Computed values

Compound & Symmetry & lab value & Theory & Volume [Å³/atom] \\
\hline
wulfenite (PbMoO₄) & I4₁/a & volume 14.90 Å³/atom (diffraction) & PET-MAD-S 1.6 (machine-learned potential) & 15 \\
RuNiPtAl3 & C2/m & - & PET-OMat-S (machine-learned potential) & 13 \\
gamma-InSe & R3m & - & PBE+D3(BJ) & 29 \\
hcp Sc & P63/mmc & volume 25.00 Å³/atom (diffraction) & PBEsol & 24 \\
Ag1 Cu1 I2 & P4̄m2 & - & PBE & 32 \\
hexagonal NiSb & - & volume 17.28 Å³/atom (diffraction) & PBEsol & 17 \\
O4 Ti1 V1 & P2₁ & - & PBEsol & 11 \\
tetragonal AgI & P4/nmm & AgI (P6mm): volume 34.45 Å³/atom (diffraction) & PBE+D3(BJ) & 30 \\